HfMoN2 (R-3m)
functional: r2SCAN
cell volume per atom: 11 A^3/atom

Y5GeS4 (I4/m, no. 87)
functional: r2SCAN+rVV10
cell volume per atom: 22 A^3/atom

cuprite Cu2O, non-spin-polarized
functional: r2SCAN+U
cell volume per atom: 13 A^3/atom
lab value: Cu2O (Pn-3m): volume 12.96 Å³/atom (diffraction)

Co13Pt3 (P-6m2, no. 187)
functional: r2SCAN
cell volume per atom: 12 A^3/atom

BaSrCaMoO6 (F-43m, no. 216)
functional: r2SCAN+rVV10
cell volume per atom: 14 A^3/atom

Li4NpO5 (I4/m, no. 87)
functional: r2SCAN+U
cell volume per atom: 10 A^3/atom

Ca15Bi32MgO64 (C2/m)
functional: r2SCAN+rVV10
cell volume per atom: 17 A^3/atom

Y3Zr2N4 (C2/m, no. 12)
functional: r2SCAN
cell volume per atom: 15 A^3/atom